Calculations on ordered Rb$_{0.5}$K$_{2.5}$As (space group P3m1) with PET-OMAD-S (machine-learned potential) (remark: without LO-TO splitting) yield a top zone-centre optical mode of 133 1/cm.
Calculations on a Sr$_3$NiAu(110) slab (space group C2/m) (slab thickness = 12.0 Å) with r²SCAN+rVV10 yield a DOS within ~0.2 eV of E$_F$ of 0.812 states/eV per atom.
Calculations on a Ba$_3$Zn$_2$P$_4$(010) slab (space group C2/m) (slab thickness = 8.6 Å) with HSE06 yield an EA of 2.31 eV.
Calculations on Ca substituting for Mg in Mg2MnO3 (space group C2/m) (1 in 8) with AM05 yield a M$_{tot}$ per cell of 0.000 μB and a maximum atom-resolved spin moment of 4.447 μB.
With SCAN+rVV10, we obtain for a neutral tin-on-sulfur antisite (site 3 of 3) in Pb$_4$SnS$_3$Se$_2$ (space group Imm2) (30-atom cell, μ$_i$ = μ$_i$(pure element)) (remark: doubtful: it includes the strain energy of another functional's geometry) a formation energy of 2.68 eV.
With rMS-RPBEl, we obtain for a substitutional lead impurity at the titanium site in Cu3Au-type TiPt$_3$ (1 in every 8 substituted) (remark: doubtful) a DOS within ~0.4 eV of E$_F$ of 0.562 states/eV per atom.
Calculations on a substitutional gadolinium impurity at the strontium site in cubic perovskite SrTiO$_3$ (1 in every 8 substituted) with SevenNet-0+D3(BJ) (machine-learned potential) (remark: doubtful: the cell's symmetry or starting geometry may have kept it from a lower structure) yield a substitution energy of -0.39 eV.
With PBEsol, we obtain for Ti$_3$NbNiCu$_3$ (space group Pmm2) a formation enthalpy of -0.15 eV/atom.
With HSE06, we obtain for a substitutional phosphorus impurity at the sulfur site (site 3 of 4) in BaAl$_4$S$_7$ (space group Pmn2$_1$) (1 in every 14 substituted) a calculated largest eigenvalue gap in the neighborhood of the Fermi level of 1.772 eV, a calculated electronic gap between occupied and empty levels of 1.772 eV, a M$_{tot}$ per cell of 1 μB and a maximum atom-resolved spin moment of 0.435 μB.
Calculations on Fe$_2$Ni$_3$Al$_3$ (space group Amm2) with PBEsol yield an atomic volume of 11.5 Å³/atom.
Calculations on a Fe$_5$Ga(100) slab (space group Cmmm) (slab thickness = 3.9 Å) with r2SCAN yield a DOS within ~0.2 eV of E$_F$ of 0.680 states/eV per atom, a degree of spin polarisation around E$_F$ of -48.68 % and a maximum atom-resolved spin moment of 3.045 μB.
With LDA, we obtain for C substituting for N in ZnAlNO (space group Pca21) (1 in 8) (remark: doubtful: it includes the strain energy of another functional's geometry) a substitution energy of 5.43 eV.
With OFR2, we obtain for a neutral palladium vacancy (9-fold site) in YScPd (space group P31m) (27-atom cell, μ$_i$ = μ$_i$(pure element)) (remark: doubtful: it includes the strain energy of another functional's geometry) a formation energy of 3.22 eV.
With r2SCAN, we obtain for a CaAuGa(100) slab (space group Imm2) (slab thickness = 9.0 Å) an average nearest-neighbor distance ⟨d$_{NN}$⟩ of 2.741 angstrom, a slab thickness d between the centres of the outermost atoms of 6.968 angstrom and a shortest interatomic contact of 2.531 angstrom.
With HSE03, we obtain for a neutral aluminum interstitial in Sc$_2$AgAl$_2$ (space group P4/mbm) (30 atoms/cell) a DOS within ~0.4 eV of E$_F$ of 0.487 states/eV per atom.
With r²SCAN+SOC, we obtain for AlNbCN (space group P3m1) (remark: doubtful: it includes the strain energy of another functional's geometry) a formation enthalpy of -0.60 eV/atom.
With rSCAN, we obtain for a substitutional phosphorus impurity at the carbon site in H$_6$CdI$_2$C$_2$N$_2$O$_2$ (space group P$\bar{1}$) (1 in every 4 substituted) a M$_{tot}$ per cell of 1 μB and a maximum atom-resolved spin moment of 0.241 μB.
Calculations on a ScCoGe(10$\bar{1}$0) slab (space group P$\bar{6}$2m) (slab thickness = 22.0 Å) with LDA yield a work function Φ of 3.74 eV.
Calculations on a LuAu$_4$(110) slab (space group I4/m) (slab thickness = 14.1 Å) with WC yield a calculated energy band gap of 0.00 eV.
Calculations on a 2D sheet of CoPtSe$_4$ (space group P2/m) (layer count 2) with PBEsol+DMFT yield a largest screened d-shell local moment in the paramagnetic phase of 0.134 μB, a largest instantaneous d-electron local moment of 1.336 μB and a quasiparticle mass enhancement of 1.100.
With HISS, we obtain for a Sr-on-Ca substitution (SrCa) (site 1 of 2) in monoclinic Ca4SmB3O10 (space group Cm, #8) (1/8 substitution) (remark: doubtful) a calculated largest eigenvalue gap in the neighborhood of the Fermi level of 5.958 eV.
Calculations on a substitutional zinc impurity at the copper site in ZrCuGeAs (space group P4/nmm) (1 in every 8 substituted) with MACE-MPA-0 (machine-learned potential) yield a substitution energy of 0.31 eV.
Calculations on a substitutional ruthenium impurity at the nickel site in delta-Al$_3$Ni$_2$ (1 in every 12 substituted) with PBEsol yield a DOS within ~0.4 eV of E$_F$ of 0.330 states/eV per atom.
With r2SCAN, we obtain for PtK2RbO4 (space group I-4m2, No. 119) a formation enthalpy of -1.13 eV/atom.
With LDA, we obtain for a substitutional niobium impurity at the copper site in Cu$_3$AsS$_4$ (space group P$\bar{4}$3m) (1 in every 12 substituted) (remark: doubtful: it includes the strain energy of another functional's geometry) a substitution energy of -0.92 eV.
Calculations on a neutral gallium interstitial in TiGa (space group P$\bar{1}$) (32 atoms/cell) with PBEsol (remark: doubtful: it relaxed to a cell whose proportions differ from the given one's by over 8%) yield a DOS within ~0.4 eV of E$_F$ of 0.708 states/eV per atom.
Calculations on neutral interstitial nitrogen in CaY$_8$ (space group I4/mmm) (27-atom simulation cell, Y-rich chemical potentials) with MACE-MPA-0 (machine-learned potential) yield a formation energy of -3.07 eV.
With HSE06, we obtain for Cd$_2$SnSiAs$_4$ (space group I$\bar{4}$) a calculated largest eigenvalue gap in the neighborhood of the Fermi level of 0.842 eV and a calculated electronic gap between occupied and empty levels of 0.842 eV.
Calculations on a neutral selenium vacancy in TlCuSe (space group P4/nmm) (24 atoms/cell) with vdW-DF2 yield a calculated largest eigenvalue gap in the neighborhood of the Fermi level of 0.245 eV and a calculated electronic gap between occupied and empty levels of 0.245 eV. Experiment gives TlCuSe (P4/nmm) a band gap of 0.56 eV (polycrystal, doped, Arrhenius fit of Hall carrier density).
Calculations on Ti5Te4 (space group I4/m) with r²SCAN+SOC (remark: doubtful: it includes the strain energy of another functional's geometry) yield a formation enthalpy of -0.77 eV/atom.
With AM05, we obtain for BaSr$_2$SnO (space group P4/mmm) a bulk modulus of 45 GPa.
With HSE06, we obtain for TaNbNi$_2$Si$_4$ (space group P4mm) (remark: doubtful) an atomic volume of 13.6 Å³/atom.